GW (G0W0@PBEsol) gives tetragonal ordered Zr0.5Ti0.5O2 in I-4m2, tetragonal (uniaxial strain ε = -3% along [001]) a calculated band gap of 3.69 eV. Measurements on unstrained Zr0.5Ti0.5O2 (alloy, Pbcn) find a band gap of 3.65 eV (diffuse reflectance at room temperature).

DFT-PBEsol gives Li2NiIn in F-43m (-2.4% biaxial strain in the (111) plane) a near-Fermi-level density of states (DOS, window half-width ≈ 0.2 eV) of 0.446 states/eV per atom, a ⟨vF⟩ of 6.981 10⁵ m/s, a strain energy of 8.095 meV/atom and a mean in-plane stress σ∥ (positive = tensile) of -3.683 GPa.

DFT (LDA) predicts that CdGe2Cl6 in P-3m1 has a min. optical phonon freq. at Γ (imag. as negative) of 23.90 1/cm.

TASK gives tetragonal HgCd2SeTe2 in I-4m2, tetragonal a calculated minimum direct energy gap of 1.055 eV.

GFN1-xTB (tight binding) gives orthorhombic Ti3SiO4 in Imm2, orthorhombic a calculated band gap of 0.00 eV.

DFT (r2SCAN) predicts that CsCl-type ruthenium monosilicide (applied [001]–[110] shear of +1.2%) has a strain energy of 0.278 meV/atom and a τ of 0.715 GPa.

HSE06@PBE gives wurtzite MgS in P63mc a calculated minimum direct energy gap of 4.364 eV.

DFT (LDA) gives monoclinic Ti4CN3 in C2/m, monoclinic ((010) in-plane biaxial strain of +2%) a near-Fermi-level density of states (DOS, window half-width ≈ 0.2 eV) of 0.392 states/eV per atom.

SevenNet-0 (machine-learned potential) predicts that Al2PAs in P3m1 (remark: without LO-TO splitting) has a highest Γ-point phonon frequency of 403 1/cm.

DFT-PBE predicts that tetragonal ordered Cd0.5Zn0.5S in P-4m2, tetragonal ((001) in-plane biaxial strain of -4.5%) has a volume per atom of 22.1 Å^3/atom.

GLLB-SC predicts that trigonal Al3Ga2YN6 in P3m1, trigonal ((11-20) in-plane biaxial strain of +2%) (remark: doubtful) has a hole conductivity effective mass (directional harmonic mean) of 0.638 mₑ.

DFT-PBEsol gives tetragonal TiHf2CN2 in I4/mmm, tetragonal a unit-cell parameter a of 3.124 Å, a c-axis lattice parameter of 13.53 Å, a crystallographic density Dx of 11.19 g/cm^3 and a mean nearest-neighbour (NN) spacing of 2.193 Å.